First-principles data

Formula, Symmetry, Case, lab value, Theory, Heat of formation [eV/atom]
Lu4Nb2O11, R32, -, -, r²SCAN, -3.40
ThPd4Ge12, Im-3, -, -, r²SCAN, -0.24
SrNiInSn3, Cmcm, -, -, r²SCAN, -0.33
BaSrCa2Sn2, P4mm, -, -, r²SCAN+rVV10, -0.79
antiperovskite Mg3AsN, Pm-3m, -, -, HSE, -0.81
calcium gallium hydride CaGa2H2, P-3m1, -, -, r²SCAN, -0.44
NaNiAs, P4/nmm, -, -, GGA-PBEsol, -0.36
CrO3, Ama2, -, "formation enthalpy = -589.5 kJ/mol, or -1.527 eV/atom (298.15 K)", r²SCAN+rVV10, -1.66
ordered Hg0.5Zn0.5Cl2, P-42c, -, -, HSE06+D3, -1.04
NiLaBH, P4/nmm, -, -, r²SCAN+rVV10, -0.51
YCu2ScTe4, P3m1, -, -, HSE06+D3, -1.00
α-SnS, Pnma, -, formation enthalpy = -100 kJ/mol (298 K), rev-vdW-DF2, -0.54
Hg2BOF3, Pnma, -, -, r²SCAN+rVV10, -2.01
yttrium osmium bromide Y4OsBr4, C2/c, -, -, r²SCAN, -1.48
MoO3, P31c, -, "MoO3 (Pnma): formation enthalpy = -745.3 kJ/mol, or -1.931 eV/atom (298 K, Kubaschewski thermochemical tables)", r²SCAN+rVV10, -2.07
lithium manganese tungsten oxide Li2MnWO6, R3, -, -, r²SCAN, -2.25
Pt2B, P-3m1, -, -, r²SCAN+rVV10, -0.17
tin tungsten oxide Sn2WO5, P212121, spin-paired calculation, -, r²SCAN, -1.78
ordered CaHf0.5Ti0.5O3, R3, -, -, r²SCAN, -3.52
M'-yttrium tantalate, P2/c, -, "formation enthalpy = -2067 kJ/mol (M' monoclinic, powder, 298 K, oxide melt solution calorimetry with literature oxide enthalpies)", HSE, -3.40
K3BN2, R-3c, -, -, r²SCAN, -0.56
InAl2AsTe3, Pmm2, -, -, GGA-PBE, -0.38
Li-Ga-Al compound LiGa2Al2, I4/mmm, -, -, r²SCAN, -0.10
Pb3InSe3Cl, R3m, -, -, r²SCAN+rVV10, -0.72
Li6GaAs3, R-3c, -, -, r²SCAN+D4, -0.66
rubidium copper bromide RbCu3Br4, I222, -, -, r²SCAN+rVV10, -0.71
HgCl2, R-3m, -, HgCl2 (Pnma): formation enthalpy = -224.3 kJ/mol (298.15 K), r²SCAN+D4, -0.80
Zr2Hf2CN3, R-3m, -, -, GGA-PBEsol, -1.68
Ce-Ru-Rh compound CeRuRh, Imma, -, -, r²SCAN, -0.51
samarium rhodium boride SmRh3B2, P6/mmm, -, -, r²SCAN, -0.75
beta-magnesium hydride, Pa-3, -, "MgH2 (rutile, P42/mnm): formation enthalpy = -75 kJ/mol", r²SCAN, -0.23
Ra-Au-Hg-Tl compound Ra4AuHg2Tl, P4/mmm, -, -, GGA-PBE, -0.46